* HgTl2O [R3m]: vdW-DF-cx calculated VBM–CBM gap 0.35 eV
* Sc2ZnO [R-3m, no. 166], (21-34)-oriented surface: DFT-r2SCAN E_vac − EF 3.14 eV
* TiSn4O10 [P-1, no. 2], hydrogen interstitial (H_i): the study of a defect in HSE06 (with r2SCAN's lattice and size correction) ionisation energy of the defect's deepest level with respect to the nearer band edge (HSE06) 0.52 eV, Hi donor depth below the CBM, calculated with the HSE06 hybrid functional 0.52 eV, E_f(H_i⁺, EF = E_VBM) from HSE06 referenced to H2(g) -2.09 eV
* Na2Si2O5 [Pbcn]: DFT-r2SCAN energy gain upon hole self-trapping 1.11 eV, position of the hole polaron level relative to the valence band edge 2.87 eV, STH level depth on oxygen 2.87 eV
* ZrCoNi [Imma]: DFT-r2SCAN maximum on-site magnetic moment 1.41 Bohr magnetons, saturation magnetization 0.00 T, magnitude of the spin polarisation P at the Fermi energy 0.00 %, energy gain of the FM state over the most stable alternative spin configuration -18 meV per magnetic atom
* stannite-type Cu2ZnSiTe4: DFT-r2SCAN rigidity modulus 28 GPa, Young modulus 72 GPa
* LaGd7Ga8O24 [Cm]: DFT-r2SCAN (remark: the magnetic order is undecided) total magnetic moment per atom 0.17 μB per atom
* B2 PdCu [Pm-3m, no. 221]: DFT-r2SCAN formation energy from the elements -0.12 eV per atom; vs lab value: formation enthalpy -25.3 kJ/mol, or -0.131 eV/atom